Computed values

PET-OMAD-S (machine-learned potential) run on CuOsZr2 (space group P4/mmm, No. 123) finished: mean atomic volume = 17 A^3/atom
DFT (r2SCAN) run on As3Ca2Cs3Rb2 (space group Imm2, No. 44) finished: mean atomic volume = 38 A^3/atom
PET-OMat-S (machine-learned potential) run on Ga4P3N (space group P-43m) finished: mean atomic volume = 18 A^3/atom
DFT (PBEsol) run on HfWN2 (space group P-6m2) finished: mean atomic volume = 11 A^3/atom
SevenNet-l3i5 (machine-learned potential) run on C3Ge2Si4Sn (space group R3m, No. 160) (remark: doubtful: it relaxed to a cell whose proportions differ from the given one's by over 8%) finished: mean atomic volume = 15 A^3/atom
DFT-LDA run on Zr6FeTe2 (space group P-62m) finished: mean atomic volume = 20 A^3/atom
PET-MAD-S 1.6+D3(BJ) (machine-learned potential) run on Al3GaP4 (space group P6_3mc, No. 186) finished: mean atomic volume = 20 A^3/atom
DFT (PBEsol) run on tetrarooseveltite (AsBiO4) finished: mean atomic volume = 13 A^3/atom; vs observed: volume 12.58 Å³/atom (diffraction)